Formula	Space group	System	Theory	Remark	Result	experimental value
cubic CaCo2O4	Fd-3m	-	LDA	doubtful: it includes the strain energy of another functional's geometry	E_f -1.90 eV/atom	-
monoclinic BiMn2VO7	Cm	(001) in-plane biaxial strain of +2%, no out-of-plane cell relaxation	LAK	-	effective mass of electrons 0.95 mₑ	-
Ga4As3P	Cm	-2% biaxial strain in the (001) plane	PET-MAD-S 1.6 (machine-learned potential)	-	strain-induced change in total energy 7.758 meV per atom; avg. in-plane stress (+ = tension) -2.849 GPa	-
delafossite copper tantalum nitride	R-3m	-	r²SCAN	-	direction-averaged hole mass m_h (harmonic mean) 0.349 mₑ	-
rhombohedral ZnCdGaIn3O8	R3m	-	r²SCAN+D3(BJ)	doubtful	direction-averaged hole mass m_h (harmonic mean) 1.589 mₑ	-
cubic Ba2ZrTiO6	Fm-3m	-	HSE06	-	computed energy gap 3.89 eV	Ba2ZrTiO6 (alloy, Pm-3m): band gap 3.3 eV (diffuse reflectance)
β-trimagnesium diarsenide	-	-	PBEsol	doubtful	effective mass of electrons 0.32 mₑ	-
δ-hafnium(III) nitride	-	-	PBEsol	-	density of electronic states g(E) within roughly 0.2 eV on either side of the Fermi level 0.298 states/eV per atom; Fermi velocity averaged over the Fermi surface 11.06 10⁵ m/s	-